LiAg (No. 141) by WC -> ρλ along the c-axis 8.287 10⁻¹⁶ Ω m²
Si₂N₂O, (010) slab, approximately 8 Å thick by r2SCAN+D3(BJ) -> EA 3.2 eV
MnPtTe₂ (No. 164), (101̄0)-oriented surface, 11.1 Å slab by GGA-PBE -> total magnetic moment per atom 1.2 μ_B/atom
Mg₂ZnO₃ (No. 11), (100)-oriented surface, 5.1 Å slab by r²SCAN (remark: doubtful: it includes the strain energy of another functional's geometry) -> E_surf 2.6 J m-2
Bi2O2Se (I4/mmm), (101) surface, 7.4 Å film by GGA-PBEsol -> EA 3.1 eV
wurtzite AlN (P63mc) by HSE -> calculated E_gap 5.5 eV; vs experiment: band gap 6.02 eV (wurtzite, 298 K)
monoclinic InGaO₃ by GGA-PBEsol -> calculated E_gap 1.4 eV; vs experiment: band gap 3.3 eV (β-Ga2O3 type, approximate)
TiMo₃N₂ (No. 44) by GGA-PBEsol -> cell length a 4.203 Å, lattice constant b 4.220 Å, c-axis length 7.892 Å, theoretical density 8.630 g/cm^3, mean nearest-neighbour distance 2.065 Å, separation of the closest pair of atoms 2.037 Å
HfVS₄ (No. 7) by DFT-LDA -> total magnetic moment per atom 0.2 μ_B/atom
PbSnI4 (P2/m), sheet, 1 layer by PBEsol+D3 -> ionization potential (IP) 6.0 eV
Ge3Si3N8 (Imm2), neutral Ge vacancy (4-fold site), 28-atom cell, from the pure elements by PET-MAD-S 1.6 (machine-learned potential) (remark: doubtful: the cell, or its vacuum, may be too small for this result) -> E_form 8.0 eV
Li₂AgIn (No. 216), neutral Ag-site vacancy (V_Ag), 32-atom simulation cell, with respect to the elemental phases by rev-vdW-DF2 (remark: doubtful: it includes the strain energy of another functional's geometry) -> E_form 1.1 eV
MoRe (No. 166), neutral Re-on-Mo antisite defect (Re_Mo), 32-atom supercell, Mo-rich conditions by PET-OMAD-S (machine-learned potential) -> E_form -0.8 eV
Bi₂Sb₂STeSe₄ (No. 6) by PBE+D3(BJ) (remark: doubtful: the gap is so narrow that the bands may be inverted) -> effective mass of electrons 0.28 m₀
LuTe₂ (No. 129), neutral Te-site vacancy (V_Te) (5-fold site), simulation box of 24 atoms by GGA-PBE (remark: doubtful) -> density of states N(E) averaged over approximately EF ± 0.4 eV 0.306 states/eV per atom
MgZnO2 (P3m1), (11-20) surface, 9.9 Å film by HSE06@PBE -> calculated lowest direct band-gap energy E_dir 3.755 eV; vs experiment: MgZnO2 (alloy, P63mc): band gap 4.5 eV (film)
defect chalcopyrite ZnAl₂Se₄ by DFT-LDA -> bulk modulus B 48 GPa; vs experiment: bulk modulus 43.7 GPa (defect chalcopyrite, second-order Birch-Murnaghan fit, high-pressure X-ray diffraction)
VCrAs₂ (No. 26) by DFT-LDA -> formation energy per atom -0.4 eV per atom
La₂HgPbSi₂ (No. 44), (010)-oriented surface, 4.6 Å slab by DFT-LDA -> density of states N(E) averaged over approximately EF ± 0.2 eV 0.523 states/eV per atom
C40 NbSi₂ by PET-OMAD-S (machine-learned potential) -> atomic volume 14 Å3/atom; vs experiment: volume 14.60 Å³/atom (diffraction)
corundum-type Ga₂O₃ by DFT-LDA (remark: doubtful: it includes the strain energy of another functional's geometry) -> formation energy per atom -2.1 eV per atom; vs experiment: Ga2O3 (monoclinic, C2/m): formation enthalpy -1089.1 kJ/mol (298 K)
CoTiF₆ (No. 225), neutral Co-site vacancy (V_Co), simulation box of 32 atoms by GGA-PBEsol (remark: not the ground state) -> density of states N(E) averaged over approximately EF ± 0.4 eV 0.337 states/eV per atom, spin polarisation near the Fermi level -99.88 %, total magnetization of the cell 11 μB, largest local spin magnetic moment μ_spin 2.855 μB
Ta2O5 (Cmmm), Zr substituting for Ta, 25% Zr by PW91 -> calculated width of the largest electronic gap close to EF 2.091 eV, calculated E_gap (HOMO-LUMO) 0.000 eV; vs experiment: undoped Ta2O5 (Amm2): band gap 4.0 eV (powder, diffuse reflectance)
Fe (No. 225), (001)-oriented surface, 3.4 Å slab by GGA-PBEsol (remark: doubtful) -> work function Φ 5.0 eV; vs experiment: Fe (Im-3m): work function 4.4 eV ((001) face, approximate value)